Computed values

Calculations on LiAgScAlS4 (space group I-4) (on the lattice of LiAgAlGaS4) with r2SCAN yield a shear modulus (VRH average) of 12.63 GPa, a Hill-averaged Young's modulus of 35.59 GPa, a C11 of 80.85 GPa, a C12 of 62.84 GPa and a C13 of 60.44 GPa.
Calculations on PdCu2Al (space group P4/mmm, No. 123) with MACE-MPA-0 (machine-learned potential) yield a V/N of 13.3 Å^3/atom.
Calculations on CBr3F3Ge (space group C2/m, No. 12) (under 3 GPa pressure) with optB88-vdW yield a calculated VBM–CBM gap of 3.15 eV.
With PBEsol, we obtain for RaPtCl6 (space group R-3m) (+0.75% biaxial strain in the (0001) plane) an E_onset (α = 10 μm⁻¹) of 2.314 eV, an optical reflectance for 589 nm light of 23.38 %, an index of refraction at 589 nm of 2.853, an Im(ñ) at 589 nm of 0.219, an index of refraction at 193 nm of 1.869 and an Im(ñ) at 193 nm of 0.342.
With PBEsol, we obtain for AgAlGeS4 (space group C2, No. 5) (remark: doubtful) an orientationally averaged effective hole mass (harmonic average) of 1.890 m_0.
With r2SCAN, we obtain for Y4IrSe3 (space group Cmmm, No. 65) a N(E) within ~0.2 eV of EF of 0.641 states/eV per atom.
Calculations on rock-salt InP (space group Fm-3m) with sX-LDA yield a N(E) within ~0.2 eV of EF of 0.452 states/eV per atom and an average vF of 8.100 10⁵ m/s.
Calculations on SrLa2NbO6 (space group R-3, No. 148) with PBEsol yield a N(E) within ~0.2 eV of EF of 0.484 states/eV per atom.
Calculations on Hg2Cd2S3Te (space group P4mm) with r2SCAN-L (remark: doubtful: it includes the strain energy of another functional's geometry) yield a formation energy from the elements of -0.32 eV per atom.
With MACE-MPA-0 (machine-learned potential), we obtain for Fe8Li3ZnGe4 (space group I4/mmm, No. 139) a formation energy from the elements of 0.10 eV per atom.
With r2SCAN+SOC, we obtain for Sc3Au2Zn2Ge2 (space group Cm) a V/N of 17.9 Å^3/atom.
With r2SCAN+rVV10, we obtain for CoRuBr6 (space group C2/m, No. 12) a net spin moment of 0.61 μB/atom.
With sX-LDA, we obtain for TiTcPtAl (space group F-43m, No. 216) a calculated Eg^dir of 0.288 eV.
Calculations on NbIr (space group P2/m, No. 10) with BEEF-vdW yield an optical reflectance for 589 nm light of 57.32 %, an index of refraction at 589 nm of 3.794, an Im(ñ) at 589 nm of 3.546, an index of refraction at 193 nm of 1.172 and an Im(ñ) at 193 nm of 2.819.
Calculations on SmZn2Ge2 (space group I4/mmm, No. 139) (same cell size and shape as SmAg2Ge2) with r2SCAN yield a N(E) within ~0.2 eV of EF of 0.902 states/eV per atom, a spin polarization near EF of 77.12 % and a largest local spin magnetic moment μ_spin of 5.454 Bohr magnetons.
As measured, HfSe2 (1T) has a band gap of 1.1 eV (indirect). Calculations on HfSe2 (space group Pca21, No. 29) with DD-RSH-CAM yield a calculated VBM–CBM gap of 1.33 eV.
With PBEsol, we obtain for CoNi2Al3 (space group P4/mmm, No. 123) a N(E) within ~0.2 eV of EF of 0.504 states/eV per atom, a shear modulus (VRH average) of 88.48 GPa, a Hill-averaged Young's modulus of 227.9 GPa, a C11 of 253.9 GPa, a C12 of 135.4 GPa and a C13 of 151.8 GPa.
In experiments on NaTaO3 (Pnma), the formation enthalpy is -1378 kJ/mol (orthorhombic perovskite, powder, 298 K, oxide melt solution calorimetry with thermochemical cycle). Calculations on orthorhombic NaTaO3 (space group Pnma) with PBEsol yield a formation energy from the elements of -2.73 eV per atom.
Calculations on VRhAuZn (space group I-4m2, No. 119) (same cell size and shape as TaRhAuZn) with LDA yield a net spin moment of 0.32 μB/atom.
Calculations on MnMoO4 (space group C2/c) (on the lattice of CuMoO4) with rVV10 yield a net spin moment of 0.83 μB/atom.
With evGW0@r2SCAN, we obtain for AsCl3 (space group R-3) (at 1.5 GPa) a calculated Eg^dir of 6.285 eV.
Calculations on Fr3YLu2S6 (space group C2/m, No. 12) (under 2 GPa pressure) with HSE06 yield a calculated Eg^dir of 3.333 eV and an orientationally averaged effective hole mass (harmonic average) of 0.607 m_0.
With PBEsol+DMFT, we obtain for LuCu6N8 (space group Fm-3m, No. 225) a maximum long-time d-shell magnetic moment in the paramagnetic phase of 0.026 Bohr magnetons, a largest equal-time local magnetic moment of any d shell of 0.655 Bohr magnetons and a quasiparticle mass renormalization of 1.013.
Calculations on TaMo3S7Se (space group P3m1, No. 156) with r2SCAN+D3(BJ) yield a formation energy from the elements of -1.07 eV per atom.
With RS-DDH, we obtain for TlScF6 (space group R-3, No. 148) a calculated VBM–CBM gap of 7.96 eV.
With r2SCAN, we obtain for Ti2Fe2Rh2AlGa (space group P-4m2) a V/N of 13.0 Å^3/atom.
Calculations on SnSeO (space group P31, No. 144) with PBEsol yield a calculated Eg^dir of 1.227 eV.
Calculations on VMn2 (space group Fd-3m) with WC yield a N(E) within ~0.2 eV of EF of 1.765 states/eV per atom.
With PBEsol, we obtain for Ta3Nb2CrC6 (space group P3m1, No. 156) a formation energy from the elements of -0.52 eV per atom.
With r2SCAN, we obtain for ordered ZnGeP0.5As1.5 (space group P1, No. 1) (C2 configuration) a cell length a of 5.606 angstrom, a b-axis length of 5.626 angstrom, a length of lattice vector c of 6.805 angstrom, a theoretical density of 5.054 g/cm³ and a nearest-neighbor distance averaged over all atoms of 2.386 angstrom.
Calculations on C6H14N4O4Te2 (space group P-1, No. 2) with r2SCAN+D3(BJ) (remark: doubtful) yield an orientationally averaged effective hole mass (harmonic average) of 1.423 m_0.
Calculations on PbSi3C2Ge2 (space group P-4m2, No. 115) with HSE06 yield a calculated VBM–CBM gap of 0.00 eV.